formula  space group  system  theory  remark  formation energy [eV per atom]  measured
NiZnSn2  P-3m1  -  PBEsol  -  -0.2  -
Pb2SeTe  R-3m  -  LDA  -  -0.4  -
beta-NaFeO2-type MgSiN2  -  -  PBE  doubtful: it includes the strain energy of another functional's geometry  -1.1  -
ZrSn3Se8  P-3m1  -  LAK  doubtful: it includes the strain energy of another functional's geometry  -0.5  -
SnSiGe4N8  C2/m  -  r²SCAN+D3(BJ)  doubtful: it includes the strain energy of another functional's geometry  -0.3  -
VPBr  P3m1  -  LDA  doubtful: it includes the strain energy of another functional's geometry  -0.5  -
Heusler Ni2MnSn  Fm-3m  -  PBE  -  -0.2  formation enthalpy = -119 kJ/mol (give or take 0.03, by high-temperature direct reaction calorimetry)
hafnium titanium tin oxide Hf2TiSnO8  P2  -  MACE-MPA-0 (machine-learned potential)  -  -3.1  -
YAlSc2In2N6  C2  -  PBE  -  -0.9  -
MoSeS  C2/m  freestanding sheet, 1-layer slab  PBE+D3(BJ)  -  -0.8  -
CdHgBe2S4  P3m1  -  PET-MAD-S 1.6 (machine-learned potential)  -  -0.7  -
CdAs2O6  P-31m  -  PBEsol  -  -1.4  -
AlNbO4  Cmc21  -  r²SCAN+rVV10  -  -2.9  -
Al8Sb3As3Bi2  Fmm2  -  PBE  -  -0.2  -
PtNi6  C2/m  -  MACE-MPA-0 (machine-learned potential)  -  0.0  -
AlB3Sb2As2  Pm  -  MACE-MPA-0 (machine-learned potential)  -  0.3  -
NiAs-type PtSn  -  -  PBEsol  -  -0.6  formation enthalpy = -117 kJ/mol, or -0.607 eV per atom (give or take 0.022, at 298 K, by direct calorimetry)
Ni-Cd-Hg-Pb compound Ni6Cd2HgPb3  P-6m2  -  PBE  -  0.0  -
Ag2AlInO4  P-31m  -  MACE-MPA-0 (machine-learned potential)  -  -1.6  -
tungsten sulfide WS2  P63/mmc  freestanding sheet, 1-layer slab  MS2  doubtful: it includes the strain energy of another functional's geometry  -0.8  -
potassium zirconium oxide K2ZrO3  Pnma  -  r²SCAN  -  -2.7  -
ZrSnS2Se2  P2/m  -  PET-OMAD-S (machine-learned potential)  doubtful: it includes the strain energy of another functional's geometry  -0.9  -
CuAl2-type Ta2Ni  I4/mcm  -  PBE  -  -0.2  -
Al2PAs  R3m  -  PBE  doubtful: it includes the strain energy of another functional's geometry  -0.5  -